Computed values

ordered HfSe₁.₅S₀.₅ (Cm)
functional: HSE06@PBE
calculated energy band gap: 1.14 eV
experiment: HfSe1.5S0.5 (alloy, P-3m1): band gap 1.35 eV (300 K, optical absorption edge)

PbAs₂Se₂Te₂ (R3̄m), free-standing 2D crystal, 2 monolayers
functional: HSEsol
calculated energy band gap: 0.72 eV

Pb3Sn2SeTe4 (I4mm)
functional: HSE06 hybrid DFT
calculated energy band gap: 0.27 eV

cassiterite (SnO₂)
functional: DFT (PBE)
calculated energy band gap: 1.01 eV
experiment: band gap 3.5 eV (approximate)

Ta₆Mo (C2/m), (001) slab, d_slab = 7.2 Å
functional: DFT (PBE)
calculated energy band gap: 0.00 eV

ordered Sn₀.₅Ge₀.₅S₀.₅Se₀.₅ (R3m), (112̄0) slab, d_slab = 4.0 Å
functional: DFT-LDA
calculated energy band gap: 1.02 eV

SnGe₂O₆ (C2/c), (001) slab, d_slab = 5.3 Å
functional: HSE06 hybrid DFT
calculated energy band gap: 2.67 eV

InGaO3 (R-3)
functional: PBE0@PBE
calculated energy band gap: 4.05 eV
experiment: InGaO3 (β-Ga2O3 type, C2/m): band gap 3.3 eV (approximate)

PtSb₂ (P3̄m1), (112̄0) slab, d_slab = 5.9 Å
functional: DFT (PBEsol)
calculated energy band gap: 0.00 eV
experiment: bulk PtSb2 (pyrite, Pa-3): band gap 0.11 eV

Li₂GeS₃ (Cc)
functional: HSEsol
calculated energy band gap: 3.41 eV

zincblende Si₀.₅Ge₀.₅, (110) slab, 7.9 Å thick hydrogen-passivated film
functional: HSEsol
calculated energy band gap: 1.83 eV
experiment: Si0.5Ge0.5 (alloy, amorphous): optical gap 1.45 eV (film, hydrogenated a-Si,Ge:H, about 50 at.% Ge, glow discharge, Tauc plot)

ordered HfSSe₀.₅Te₀.₅ (Pm), free-standing 2D crystal, 1L
functional: DFT-LDA
remark: doubtful: the gap is so narrow that the bands may be crossed or inverted
calculated energy band gap: 0.04 eV

GeI₂ (R3̄m), free-standing 2D crystal, 2 monolayers
functional: DFT-LDA
calculated energy band gap: 1.91 eV
experiment: bulk GeI2 (P-3m1): band gap 2.59 eV (optical measurement)

MgHgZnTe₃ (P3m1)
functional: DFT (PBE)
calculated energy band gap: 0.45 eV

Te₅Se (C2)
functional: r²SCAN+rVV10
calculated energy band gap: 0.40 eV

GeSi3C3Sn (R3m)
functional: r2SCAN meta-GGA
calculated energy band gap: 0.00 eV

GaAl₂P₃ (Cc), (010) slab, d_slab = 17.5 Å
functional: PBE+D3(BJ)
calculated energy band gap: 1.17 eV

Al₃BP₄ (P4̄3m)
functional: PBEsol+D3
calculated energy band gap: 1.02 eV

ordered Ge₀.₅Si₀.₅O₂ (Pc), (010) slab, d_slab = 15.3 Å
functional: DFT (PBEsol)
calculated energy band gap: 1.64 eV

ordered BeSe₀.₅S₀.₅ (P4̄m2)
functional: PBE+D4
calculated energy band gap: 2.52 eV

B₄C (Cm)
functional: DFT (PBEsol)
calculated energy band gap: 2.82 eV
experiment: B4C (R-3m): band gap 2.09 eV (optical measurements)

orthorhombic Sr₂Si, (010) slab, d_slab = 7.7 Å
functional: HSEsol
calculated energy band gap: 0.26 eV

CuRu₃ (Pm3̄m), (111) slab, d_slab = 8.6 Å
functional: vdW-DF-cx
calculated energy band gap: 0.00 eV

Ge₂ScSbTe₅ (Cm), (010) slab, d_slab = 8.9 Å
functional: DFT (PBE)
calculated energy band gap: 0.26 eV